[EAM (force field)] Pt4Cu3Al (I4/mmm, tetragonal) (remark: doubtful: it relaxed to a cell whose proportions differ from the given one's by over 8%; without LO-TO splitting): maximum zone-center phonon frequency (no LO-TO splitting) = 294 cm-1
[DFT (r2SCAN)] Zr2CrMnCo2 (Cmcm, orthorhombic) (remark: doubtful: it relaxed to a cell whose proportions differ from the given one's by over 8%; without LO-TO splitting): maximum zone-center phonon frequency (no LO-TO splitting) = 318 cm-1
[MACE-MPA-0 (machine-learned potential)] BaZrSn2O6 (P4mm, tetragonal) (remark: without LO-TO splitting): maximum zone-center phonon frequency (no LO-TO splitting) = 664 cm-1
[DFT-PBEsol] Zr6AlSnC2 (Fm-3m, cubic) (remark: without LO-TO splitting): maximum zone-center phonon frequency (no LO-TO splitting) = 589 cm-1
[SevenNet-0 (machine-learned potential)] Y3BiO7 (Cmcm) (remark: without LO-TO splitting): maximum zone-center phonon frequency (no LO-TO splitting) = 672 cm-1
[DFT-PBEsol] KInBr3 (R-3, rhombohedral) (remark: without LO-TO splitting): maximum zone-center phonon frequency (no LO-TO splitting) = 158 cm-1
[PET-OMat-S+D3(BJ) (machine-learned potential)] C17Fe5PdO16 (P-1, triclinic) (remark: without LO-TO splitting): maximum zone-center phonon frequency (no LO-TO splitting) = 2093 cm-1
[DFT-PBEsol] Nb3TiGe2Sn2 (P3m1, trigonal) (remark: without LO-TO splitting): maximum zone-center phonon frequency (no LO-TO splitting) = 297 cm-1
[PET-OMat-S (machine-learned potential)] Cu2CoTiSe4 (I-42m) (remark: without LO-TO splitting): maximum zone-center phonon frequency (no LO-TO splitting) = 293 cm-1
[DFT-PBEsol] In2AlP3 (Imm2) (remark: without LO-TO splitting): maximum zone-center phonon frequency (no LO-TO splitting) = 418 cm-1
[PET-OMat-S (machine-learned potential)] Fe4CoMn3B4 (Amm2, orthorhombic) (remark: without LO-TO splitting): maximum zone-center phonon frequency (no LO-TO splitting) = 568 cm-1
[DFT (r2SCAN)] Au7Cu (Fmmm) (remark: without LO-TO splitting): maximum zone-center phonon frequency (no LO-TO splitting) = 149 cm-1
[SevenNet-l3i5 (machine-learned potential)] HfZrCo4 (F-43m, cubic) (remark: without LO-TO splitting): maximum zone-center phonon frequency (no LO-TO splitting) = 286 cm-1
[SevenNet-0 (machine-learned potential)] tetragonal PdF2 (remark: without LO-TO splitting): maximum zone-center phonon frequency (no LO-TO splitting) = 310 cm-1
[PET-OMat-S (machine-learned potential)] TiMnPtAl (F-43m, cubic) (remark: without LO-TO splitting): maximum zone-center phonon frequency (no LO-TO splitting) = 316 cm-1
[DFT (LDA)] ZnCl2, two-dimensional crystal, +0.75% in-plane biaxial strain (remark: without LO-TO splitting): maximum zone-center phonon frequency (no LO-TO splitting) = 286 cm-1
[DFT-PBEsol] AgSn4 (Ccce, orthorhombic) (remark: without LO-TO splitting): maximum zone-center phonon frequency (no LO-TO splitting) = 149 cm-1
[PET-OMat-S (machine-learned potential)] FeCo4Ga3 (P4/mmm, tetragonal) (remark: without LO-TO splitting): maximum zone-center phonon frequency (no LO-TO splitting) = 277 cm-1
[SevenNet-l3i5 (machine-learned potential)] CaCu3Si2 (P6/mmm) (remark: without LO-TO splitting): maximum zone-center phonon frequency (no LO-TO splitting) = 324 cm-1
[DFT-PBEsol] Mg2SnS4 (P-3m1, trigonal) (remark: without LO-TO splitting): maximum zone-center phonon frequency (no LO-TO splitting) = 401 cm-1; vs measured: Mg2SnS4 (Pnma): highest zone-centre phonon 400 cm⁻¹ (Raman)
[PET-OMAD-S (machine-learned potential)] Sc2TeS (P4/mmm, tetragonal) (remark: without LO-TO splitting): maximum zone-center phonon frequency (no LO-TO splitting) = 302 cm-1
[GFN1-xTB (tight binding)] Ge9Si2C (P3m1, trigonal) (remark: without LO-TO splitting): maximum zone-center phonon frequency (no LO-TO splitting) = 526 cm-1
[DFT-PBEsol] Pb3Sn3S2Se4 (P-3m1, trigonal) (remark: without LO-TO splitting): maximum zone-center phonon frequency (no LO-TO splitting) = 225 cm-1
[BEEF-vdW] CdInSbS (R3m, rhombohedral) (remark: without LO-TO splitting): maximum zone-center phonon frequency (no LO-TO splitting) = 247 cm-1